Simulation summary

| crystal | symmetry | case | method | remark | electron affinity [eV] | observed |
|---|---|---|---|---|---|---|
| tetragonal potassium aluminum fluoride (KAlF<sub>4</sub>) | I-4m2 | (100) surface plane, thickness t = 11.0 Å | PBE | - | 2.74 | - |
| alpha-GeSe | Pnma | freestanding sheet, 2-layer slab | LDA | - | 3.73 | GeSe (Pnma): electron affinity = 4.27 eV (ionisation energy less the band gap) |
| lead bromide (PbBr<sub>2</sub>) | - | freestanding sheet | PBEsol | - | 4.43 | - |
| gallium oxide (Ga<sub>2</sub>O<sub>3</sub>) | - | thin (100)-oriented layer, with a thickness of about 12 Å | AM05 | - | 5.06 | - |
| ZnAs | Pbca | (010) surface, 11.0 Å film | PBEsol+U | - | 4.04 | - |
| 2H-SnS2 | P-3m1 | sheet, 4 layers | PBE+D3(BJ) | - | 5.20 | SnS2 (P-3m1): electron affinity = 4.24 eV |
| Al<sub>2</sub>GaIn<sub>3</sub>Se<sub>4</sub>Te<sub>2</sub> | - | freestanding sheet | PBE0@PBE | - | 3.47 | - |
| monoclinic ordered Sn<sub>0.5</sub>Ge<sub>0.5</sub> | P2<sub>1</sub>/m | (010) surface plane, 6.6 Å film with H-terminated surfaces | PBE | - | 3.83 | - |
| trigonal CGeSiSn | P3m1 | (11-20) surface plane, thickness t = 3.7 Å | PBEsol | - | 4.09 | - |
| 2H-AlN | - | (10-10) surface plane, thickness t = 10.8 Å | HSE06@PBE | - | 2.58 | AlN (wurtzite, P63mc): electron affinity = 1.9 eV (298 K) |
| trigonal ordered Mg<sub>0.5</sub>Zn<sub>0.5</sub>O | P3m1 | (11-20) surface plane, thickness t = 4.9 Å | PBE0@PBE | - | 2.89 | - |
| rhombohedral AsGaInP | R3m | (11-20) surface plane, thickness t = 8.3 Å | PBEsol+D3(BJ) | - | 3.79 | - |
| rhombohedral aluminum oxide (Al<sub>2</sub>O<sub>3</sub>) | R3m | (11-20) surface plane, thickness t = 6.0 Å | HSE06@PBE | - | 2.13 | Al2O3 (phase not stated): electron affinity = 1 eV |
| rhombohedral Sb<sub>2</sub>Se<sub>2</sub>Te | R3m | freestanding sheet, 1 layer thick | HSE06@PBE | doubtful | 4.51 | - |
| orthorhombic GeMgN<sub>2</sub> | Pna2<sub>1</sub> | (100) surface plane, thickness t = 8.2 Å | LDA | - | 3.59 | - |
| monoclinic ordered In<sub>0.75</sub>Ga<sub>0.25</sub>N | Cm | (010) surface plane, thickness t = 5.2 Å | HSEsol | - | 4.58 | - |